r²SCAN+rVV10 gives CsV2As2 [I4/mmm] (NSP calculation) a mean atomic volume of 24.0 Å³/atom. DFT-PBEsol predicts that La3Au3Sb4 [I-43d] (compare: mixture) has a PBEsol equilibrium volume of 25.57 Å³/atom and an E_f (PBEsol) of -0.987 eV/atom. hybrid DFT (HSE06) gives NaBaSb [P-62m] a theoretical band gap of 1.35 eV. DFT-PBEsol predicts that BaFe2Si2O8 [P-3] has a ρ of 3.59 g/cm³. r²SCAN+U predicts that BeCo2O4 [Fd-3m] has a mean atomic volume of 8.1 Å³/atom. r²SCAN+U predicts that Ti2I3Cl3 [Cm] has an E_form of -1.38 eV/atom. r²SCAN+U fit to orders, Monte Carlo gives cubic perovskite TlNiF3 (transition: Néel) a T_N (fit to magnetic configurations) of 160 K. DFT (r2SCAN) predicts that Mn3Mo3O8 [R3m] has a net magnetic moment μ of 0.00 μB per atom. DFT (r2SCAN) predicts that FeCoIrAl [F-43m] has a largest local moment of 3.22 Bohr magnetons, a magnetisation μ0M of 1.15 T, an absolute spin polarisation at the Fermi level of 100 % and a FM stabilisation energy against the most favourable competing order of 224 meV per magnetic atom. DFT (r2SCAN) predicts that NaCrH4 [C2/c] has a largest local moment of 2.12 Bohr magnetons, a magnetisation μ0M of 0.00 T and a FM stabilisation energy against the most favourable competing order of -126.2 meV per magnetic atom. DFT (r2SCAN) gives RbMnCrF6 [F-43m] a theoretical band gap of 2.46 eV. r²SCAN+U+rVV10 gives WOCl2 [P42/mcm] (remark: the magnetic order is undecided) a net magnetic moment μ of 0.50 μB per atom. DFT (r2SCAN) predicts that NaAlH4 [I41/a] has an E_form of -0.21 eV/atom. Measurements on it find a formation enthalpy of -115.5 kJ/mol (298 K). DFT (r2SCAN) gives LaBC5 [Cmcm] a shear modulus G of 78 GPa and a tensile modulus of 201 GPa. DFT (r2SCAN) gives Fe3NiN [Pm-3m] a largest local moment of 2.57 Bohr magnetons, a magnetisation μ0M of 1.94 T, an absolute spin polarisation at the Fermi level of 72 % and a FM stabilisation energy against the most favourable competing order of 102 meV per magnetic atom. In the lab, it shows a saturation moment per atom of 1.44 μB. HSEsol gives Cs3SbS3 [R3c] a net magnetic moment μ of 0.00 μB per atom. hybrid DFT (HSE06) predicts that vacancy-ordered double perovskite Rb2PbCl6 [Fm-3m] has a net magnetic moment μ of 0.00 μB per atom. hybrid DFT (HSE06) gives TlCaSiF7 [Cmcm] a theoretical band gap of 4.43 eV. r²SCAN+U predicts that Cs3CrF5 [P4/mbm] has a ρ of 4.39 g/cm³ and a ΔE vs. competing phases of 64 meV/atom. r²SCAN+U predicts that Bi2CoMnO6 [R3] has a net magnetic moment μ of 0.60 μB per atom. r²SCAN+rVV10 predicts that Sb2SeS2 [P21] has a theoretical band gap of 1.22 eV. In experiments on Sb2SeS2 (alloy, Pnma), the band gap is 1.42 eV (film, optical transmission). r²SCAN+U predicts that Cr2VO5 [C2/c] has a ρ of 5.04 g/cm³ and a ΔE vs. competing phases of 37 meV/atom. r²SCAN+U predicts that FeO [C2/m] has an E_form of -1.34 eV/atom. In the lab, FeO (Fm-3m) shows a formation enthalpy of -272 kJ/mol. DFT (r2SCAN) predicts that fcc Fe has a mean atomic volume of 12.1 Å³/atom. Experiment gives it a volume of 11.58 Å³/atom (diffraction). DFT (r2SCAN) gives UPtAs [P63/mmc] a ΔE vs. competing phases of -12 meV/atom. DFT (r2SCAN) predicts that LiMg3Mn2H12 [P-4m2] has a largest local moment of 1.15 Bohr magnetons, a magnetisation μ0M of 0.25 T, an absolute spin polarisation at the Fermi level of 100 % and a FM stabilisation energy against the most favourable competing order of 12.3 meV per magnetic atom. r²SCAN+rVV10 gives Li3TaS4 [I-42m] a net magnetic moment μ of 0.00 μB per atom. r²SCANh predicts that BaAl4S7 [Pmn21] has an E_form of -1.57 eV/atom. r²SCAN+D4 gives LuY2O3Cl3 [Pmmn] a net magnetic moment μ of 0.00 μB per atom. hybrid DFT (HSE06) predicts that Na2SiN2 [Ibam] has a theoretical minimum direct energy gap of 3.87 eV, a ρ of 2.73 g/cm³ and a ΔE vs. competing phases of 13 meV/atom. DFT-PBEsol predicts that KTlO2 [R-3m] has a ρ of 7.34 g/cm³. DFT-PBE predicts that rock-salt HoS (remark: 4f moments left out) has a net magnetic moment μ of 0.00 μB per atom.